Simulation summary

- orthorhombic BeRuSi (space group Fdd2): PBE magnetic moment 0.00 μB/atom
- monoclinic F10FrSb3 (space group Cm): r²SCAN+rVV10 density 4.85 g/cm³, energy above competing phases 38 meV/atom
- cubic BiK2Na (space group Fm-3m): r²SCAN+rVV10 density 3.48 g/cm³, cohesive energy 1.78 eV/atom
- orthorhombic BaCuLaTe3 (space group Cmcm): HSEsol computed least direct gap 1.56 eV, density 6.14 g/cm³, energy above competing phases -12 meV/atom
- Nb4C2N (space group I4/mmm): r2SCAN formation energy -0.76 eV/atom
- monoclinic Fe3Mn2O8V (space group C2/m): r²SCAN+U formation energy -1.60 eV/atom
- orthorhombic KO9S2V (space group P212121): r2SCAN density 2.78 g/cm³, energy above competing phases -19 meV/atom, cohesive energy 4.70 eV/atom
- trigonal FeHO5Sc2 (space group P3m1): r2SCAN density 3.85 g/cm³, energy above competing phases 47 meV/atom, cohesive energy 6.00 eV/atom
- tetragonal CsPPd (space group P4/nmm): PBE density 4.14 g/cm³, cohesive energy 3.08 eV/atom, states at Fermi level 0.73 per eV per atom
- tetragonal Cu2Li4Se3 (space group I4/mmm): r²SCAN with spin-orbit coupling spin splitting at the valence edge in r2SCAN 0.000 meV, Rashba coefficient of the valence edge in r2SCAN 0.00 eV Å, spin splitting at the conduction edge in r2SCAN 0.000 meV, Rashba coefficient of the conduction edge in r2SCAN 0.00 eV Å, valley splitting of the valence edge in r2SCAN 0.000 meV
- hexagonal AlAsO3 (space group P6322): r²SCAN+rVV10 formation energy -2.34 eV/atom
- monoclinic CdMoO6Se (space group P21): r²SCAN+rVV10 computed band gap 3.64 eV
- monoclinic MoO6Ra2Sr (space group P21): r2SCAN density 7.13 g/cm³, energy above competing phases 132 meV/atom, cohesive energy 5.43 eV/atom
- tetragonal CeNi2Sb2 (space group P4/nmm): r2SCAN density 8.37 g/cm³, energy above competing phases 0 meV/atom, cohesive energy 4.37 eV/atom, states at Fermi level 0.49 per eV per atom
- tetragonal Li2S4SiZn (space group I-4): r2SCAN formation energy -1.18 eV/atom
- orthorhombic MnPtSi (space group Pnma): PBE magnetic moment 1.01 μB/atom [experimental value: saturation moment per atom = 0.9667 μB (powder, in a saturating field, 1.8 K, SQUID magnetometry)]
- monoclinic CuF4Mn (space group Pc): r²SCAN+U gain of a non-collinear order over the lowest collinear one 0.0 meV per magnetic atom, gain of a non-collinear order with the crystal held 0.0 meV per magnetic atom, gain of a non-coplanar order over the lowest flat or collinear one 0.0 meV per magnetic atom, gain of the lowest order found, collinear or not, over the try's own 0.0 meV per magnetic atom, net moment per magnetic atom with spins free to turn 2.00 μB, magnetisation with spins free to turn 0.64 T
- PtBS3 (space group P-31m): r2SCAN magnetic moment 0.00 μB/atom
- LaSb3Se6 (space group Pmc21): HSE06 computed least direct gap 1.36 eV
- orthorhombic CsNaTe3 (space group Cmc21), treated as non-magnetic: r²SCAN+rVV10 bulk modulus 16 GPa
- AuAsO4 (space group C2/c): PBE density 5.58 g/cm³, energy above competing phases -80 meV/atom, cohesive energy 3.81 eV/atom
- trigonal HfLiSe2 (space group P-3m1): r2SCAN volume 19.8 Å³/atom
- rhombohedral Al4C5Hf2 (space group R-3m): r2SCAN magnetic moment 0.00 μB/atom
- LaMn2Si2 (space group I4/mmm): PBE density 5.92 g/cm³, energy above competing phases -18 meV/atom, cohesive energy 4.76 eV/atom, states at Fermi level 0.66 per eV per atom
- trigonal NbNi8Te2 (space group P-3): r²SCAN+rVV10 density 7.93 g/cm³, energy above competing phases 205 meV/atom, cohesive energy 4.62 eV/atom, states at Fermi level 0.84 per eV per atom
- orthorhombic CuIrPtZr (space group Pmmm): r2SCAN formation energy -0.75 eV/atom
- RbRuF6 (space group R-3m): r2SCAN formation energy -2.39 eV/atom
- monoclinic AlO4P (space group C2): G0W0@r²SCAN, before the exciton computed band gap by G0W0, before the exciton 9.65 eV
- MoP2O8 (space group C2): r²SCANh formation energy -2.18 eV/atom
- CsNiF4 (space group P4/n): r²SCAN+U volume 15.6 Å³/atom
- orthorhombic RhSn2Y (space group Cmcm): r2SCAN volume 23.4 Å³/atom
- HfMnIr2 (space group Pmmm): r2SCAN magnetic moment 0.00 μB/atom